Simulation summary

At the DFT (PBE) level, monoclinic Cr2Cu9Sb3 [Pm, #6] shows a volume of 14.9 Å3/atom.

According to GFN1-xTB (tight binding), tetragonal TiSe2 (titanium diselenide) [P42/nmc, #137] (remark: doubtful) has a volume of 19.5 Å3/atom. In the lab, TiSe2 (P-3m1) shows a volume of 21.80 Å³/atom (diffraction).

At the PBE+D3(BJ) level, cubic GaSb (gallium antimonide) [Pa-3, #205] shows a volume of 26.5 Å3/atom.

According to DFT (PBEsol), orthorhombic FeNi3 [Pmmn, #59] has a volume of 10.6 Å3/atom. Measurements on FeNi3 (Pm-3m) find a volume of 11.14 Å³/atom (diffraction).

At the PET-MAD-S 1.6 (machine-learned potential) level, monoclinic AgCo6Nb3W3 [Cm, #8] shows a volume of 13.5 Å3/atom.

At the DFT (PBEsol) level, tetragonal WGe2 (tungsten digermanide) [I4/mmm, #139] (-0.75% uniaxial strain along [001]) shows a volume of 14.9 Å3/atom.

According to rigid-ion Morse (force field), tetragonal O8Ti3Zr [P-4m2, #115] (+1.5% uniaxial strain along [110]) has a volume of 12.3 Å3/atom.

According to DFT (r2SCAN), tetragonal Ag2O2Sr [I41/amd, #141] has a volume of 16.7 Å3/atom.

At the DFT (r2SCAN) level, trigonal Mg2O3Zn [P-3m1, #164] (+2% biaxial strain in the (0001) plane) shows a volume of 11.4 Å3/atom.

According to PET-MAD-S 1.6 (machine-learned potential), rhombohedral Si3Sn [R3m, #160] has a volume of 23.6 Å3/atom.

At the DFT (PBEsol) level, monoclinic Ce3O8Zr [C2/m, #12] (at 5 GPa) shows a volume of 12.2 Å3/atom.

At the DFT (PBE) level, ZrWN2 [P-6m2] (at 7.5 GPa) shows a volume of 10.8 Å3/atom.